Simulation summary

Experiment gives MgZn3O4 (alloy, P63mc) a band gap of 3.83 eV (film, optical absorption). HSE06@PBE predicts that MgZn3O4 [P1] (Cm order with 42% unlike pairs) has a calculated band gap of 3.1 eV.
LDA (VWN) predicts that Pt3Fe [Pm-3m] (constrained to the Ni3Fe lattice) has a calculated band gap of 0.0 eV.
TPSS predicts that rutile titania [P4_2/mnm] (biaxially strained by +1% in the (001) plane) has an energy relative to the unstrained cell of 1.476 meV/atom and a mean in-plane stress, positive in tension of 3.542 GPa.
AM05 predicts that HfZrCrN3 [P3m1] has a net magnetic moment of 0.0 μB per atom.
PBEsol predicts that Li7NbO6 [R3] has a lattice constant a of 5.527 Å, a lattice constant c of 14.53 Å, a density of 3.078 g/cm³, a mean distance to the nearest neighbour of 1.921 Å, a shortest distance from O to its first shell of neighbours of 1.863 Å and a longest distance from O to its first shell of neighbours of 2.072 Å.
rVV10 predicts that Ti3Cr2N5 [C2/m] (+1.6% biaxial strain in the (010) plane, other dimensions held) has a density of states within about 0.2 eV of the Fermi level of 0.400 states/eV per atom, a spin polarisation near the Fermi level of -16.42 % and a largest spin moment on one atom of 2.202 μB.
PBE+U predicts that Ba2FeTl2O6 [I4/mmm] has a largest spin moment on one atom of 3.660 μB.
PBE+U predicts that CuCoW2O8 [C2/c] has a volume of 11 Å³ per atom.
PET-OMat-S (machine-learned potential) gives FeCuSi2 [Pmn2_1] (at 6 GPa) a volume of 12 Å³ per atom.
In the lab, CuBr (F-43m) shows a highest zone-centre phonon of 135 cm⁻¹ (77 K, inelastic neutron scattering). PET-MAD-S 1.6+D3(BJ) (machine-learned potential) gives cuprous bromide-IV [P4/nmm] (remark: without LO-TO splitting) a highest zone-center phonon frequency of 171 cm⁻¹.
PBEsol gives TiCrC2 [R-3m] (biaxially strained by +1.6% in the (0001) plane, cell otherwise fixed) a calculated band gap of 0.0 eV.
PBE gives Cd3HgS2Se2 [Pm] (remark: doubtful: the gap is so narrow that the bands may be inverted) a hole mass (harmonic mean over directions) of 0.114 m_e.